Calculated properties

Compound & Space group & experiment & Method & Calculated band gap [eV] \\
\hline
C2H18MnN2O12S2 & P-1 & - & HSE06 & 6.0 \\
strontium germanate (SrGeO$_{3}$) & R$\bar{3}$ & SrGeO3 (cubic perovskite, Pm-3m): band gap = 2.8 eV & HSE06 & 5.3 \\
Cu$_{3}$Rb$_{4}$Br$_{10}$ & I4/mmm & - & HSE06 & 0.0 \\
NaC$_{3}$O$_{3}$ & Fddd & - & HSE06 & 1.4 \\
VNbLaO$_{6}$ & C2 & - & HSE06 & 3.0 \\
Sr2ScPd4Ga3 & P-4m2 & - & r²SCAN & 0.0 \\
silver diphosphide (AgP$_{2}$) & P2$_{1}$/c & - & GW (G0W0@r2SCAN) & 1.1 \\
CuCaP$_{2}$O$_{7}$ & P$\bar{1}$ & - & r²SCAN & 1.5 \\
indium nitrate (In(NO$_{3}$)$_{3}$) & Cc & - & HSE06 & 5.3 \\
orthorhombic copper(II) tantalate & - & CuTa2O6 (phase not stated): band gap = 2.4 eV & HSE06 & 3.2 \\
NbTaAg$_{2}$O$_{6}$ & P4/mmm & - & HSE06 & 2.8 \\
NbNa$_{2}$FrO$_{4}$ & I$\bar{4}$2m & - & r²SCAN & 4.1 \\